DFT results

crystal, symmetry, system, method, remark, B0 [GPa], experimental value
TiN, -, -, vdW-DF3-opt2, -, 293, "bulk modulus 270 GPa (polycrystal, 298 K)"
calcite-type ZnCO3, -, -, "HSE06, Reuss's bound, as under hydrostatic pressure", -, 122, bulk modulus 124 GPa
calcite-type MnCO3, -, -, "r2SCANh, Reuss's bound, as under hydrostatic pressure", -, 109, "bulk modulus 107 GPa (calcite structure, powder, 300 K, high-pressure energy-dispersive XRD)"
Ba4Ru3O10, "Cmce, no. 64", -, r2SCAN meta-GGA, -, 108, bulk modulus 113.3 GPa (X-ray diffraction to 5.4 GPa)
MgIn2S4, Imma, -, "PBEsol, Reuss's bound at 300 K, on the crystal relaxed again in that", -, 70, -
kagome-staircase Ni3V2O8, -, -, PBE+D3, D3 may have made this false, 142, "bulk modulus 139 GPa (kagome staircase, orthorhombic, 298 K, third-order Birch-Murnaghan fit, hydrostatic data up to 7.6 GPa, synchrotron powder XRD)"
rock-salt SmTe, -, 4f electrons treated as valence, r2SCAN+U, -, 36, bulk modulus 40 GPa
CuAs2O4, "P4_2/mbc, no. 135", -, "r2SCAN0, Reuss's bound, as under hydrostatic pressure", -, 33, -
ZnAl2O4 spinel, Fd-3m, -, "r2SCAN, Reuss's bound at 300 K", -, 205, bulk modulus 201.7 GPa
hcp Zn, "P6_3/mmc, no. 194", -, PBE+D3, -, 84, "bulk modulus 70 GPa (polycrystal, 293 K)"
C16 Zr2Ni, -, -, PBE+D3, -, 128, "bulk modulus 119 GPa (CuAl2 type (C16), extrapolated to 0 K)"
TbVO4, "I4_1/amd, no. 141", -, vdW-DF3-opt2, -, 139, "bulk modulus 122 GPa (zircon, powder, 300 K, high-pressure synchrotron XRD)"